Computed values

LaB6 (space group Pm-3m, No. 221) was studied in PET-OMAD-S (machine-learned potential), where its volume per atom equals 10 Å³ per atom. When it is measured, the volume is 10.26 Å³/atom (diffraction).

InAlPAs (space group R3m, No. 160) ((0001) in-plane biaxial strain of +2%) was studied in GGA-PBEsol, where its volume per atom equals 25 Å³ per atom.

Within PBE+D3(BJ), Zr2Pd3AlCl2 (space group I-4m2, No. 119) is found to have a volume per atom of 20 Å³ per atom.

Within MACE-MPA-0 (machine-learned potential), CsKI2 (space group P-3m1, No. 164) is found to have a volume per atom of 53 Å³ per atom.

RuPd2NiSi4 (space group Pm) (+1.2% uniaxial strain along [100]) was studied in MACE-MPA-0 (machine-learned potential), where its volume per atom equals 14 Å³ per atom.

Within EAM (force field), CoAg4 (space group P-1, No. 2) is found to have a volume per atom of 16 Å³ per atom.

Within LDA, Li2AgAl (space group Fm-3m) is found to have a volume per atom of 14 Å³ per atom. Measurements on Li2AgAl (F-43m) find a volume of 16.00 Å³/atom (diffraction).

Zr2GeO6 (space group P-3m1, No. 164) was studied in SevenNet-0 (machine-learned potential), where its volume per atom equals 11 Å³ per atom.

Within vdW-DF-cx, Mg2CdSn2S5 (space group I4/mmm) is found to have a volume per atom of 21 Å³ per atom.

Fe (space group I4/mmm, No. 139) ((100) in-plane biaxial strain of -3%) was studied in PET-OMat-S (machine-learned potential), where its volume per atom equals 10 Å³ per atom. Measurements on unstrained Fe (Im-3m) find a volume of 11.77 Å³/atom (300 K, diffraction).

Within GGA-PBEsol, SrMn2BiO6 (space group I4mm, No. 107) (magnetic ordering: ferromagnetic) is found to have a volume per atom of 11 Å³ per atom.

Within SevenNet-l3i5 (machine-learned potential), Hf4TiCN4 (space group R3m) (+1.5% uniaxial strain along [11-20]) is found to have a volume per atom of 12 Å³ per atom.

Within GFN1-xTB (tight binding), HfTi3O8 (space group C222, No. 21) is found to have a volume per atom of 11 Å³ per atom.

Within PBE+D3, Cs2CuInI6 (space group Fm-3m, No. 225) is found to have a volume per atom of 40 Å³ per atom.

Within SCAN, Hf2ZrCN (space group R3m, No. 160) ((0001) in-plane biaxial strain of -1.5%) is found to have a volume per atom of 14 Å³ per atom.

Within GGA-PBEsol, B6P (space group R-3m, No. 166) ((10-10) in-plane biaxial strain of +1%) is found to have a volume per atom of 9 Å³ per atom.

Within PET-OMAD-S (machine-learned potential), Ta4Ru2C3N3 (space group P-62m, No. 189) ((10-10) in-plane biaxial strain of -1.5%) is found to have a volume per atom of 10 Å³ per atom.

Within LDA, InAlN2 (space group P3m1, No. 156) ((0001) in-plane biaxial strain of +1.5%) is found to have a volume per atom of 13 Å³ per atom.

Sc3InN4 (space group Pm-3m) (-0.8% biaxial strain in the (001) plane) was studied in CHGNet 0.3.0+D3(BJ) (machine-learned potential), where its volume per atom equals 11 Å³ per atom.

Within GGA-PBEsol, RuFe (space group Cm, No. 8) ((001) in-plane biaxial strain of +0.5%) (remark: doubtful) is found to have a volume per atom of 12 Å³ per atom.

Within GGA-PBEsol, V6CN5 (space group P2/m, No. 10) is found to have a volume per atom of 8 Å³ per atom.

Within GGA-PBEsol, Hf3ZrO8 (space group I-42m) (+1.5% biaxial strain in the (100) plane) is found to have a volume per atom of 11 Å³ per atom.

FeO (space group Fm-3m) (+1.6% biaxial strain in the (111) plane) was studied in GGA-PBEsol, where its volume per atom equals 10 Å³ per atom. In experiments on unstrained FeO (Fm-3m), the volume is 10.12 Å³/atom (298 K, diffraction).

YNi2Si2 (space group I4/mmm, No. 139) (at 6 gigapascals) was studied in GGA-PBEsol, where its volume per atom equals 14 Å³ per atom. Experimentally, YNi2Si2 (I4/mmm) at ambient pressure has a volume of 14.97 Å³/atom (diffraction).

Au5Sn (space group R32) (-1.5% biaxial strain in the (0001) plane) was studied in GGA-PBEsol (remark: doubtful: the k-mesh, or the interpolation on it, may be too coarse), where its volume per atom equals 18 Å³ per atom. Experiment gives unstrained Au5Sn (R32) a volume of 17.88 Å³/atom (diffraction).

Within r²SCAN, B2 AuZn (space group Pm-3m) (at 10 GPa) is found to have a volume per atom of 15 Å³ per atom. Measurements on AuZn (Pm-3m) at ambient pressure find a volume of 15.48 Å³/atom (diffraction).

InSc2F9 (space group Cmmm) was studied in PET-MAD-S 1.6 (machine-learned potential), where its volume per atom equals 17 Å³ per atom.

Within GGA-PBE, La2PtAlSn2 (space group Imm2, No. 44) ((001) in-plane biaxial strain of +1.6%) is found to have a volume per atom of 27 Å³ per atom.

Within PET-OMAD-S (machine-learned potential), InSbSe3 (space group R3m, No. 160) (at 4 gigapascals) is found to have a volume per atom of 23 Å³ per atom.

Within GGA-PBE, CoAuAs2S2 (space group P21) (+1.5% biaxial strain in the (010) plane) is found to have a volume per atom of 18 Å³ per atom.

Nb2CN (space group R-3m) was studied in SevenNet-l3i5 (machine-learned potential), where its volume per atom equals 11 Å³ per atom.

Within r²SCAN, rock-salt SrSe (space group Fm-3m, No. 225) is found to have a volume per atom of 31 Å³ per atom. Measurements on it find a volume of 30.23 Å³/atom (diffraction).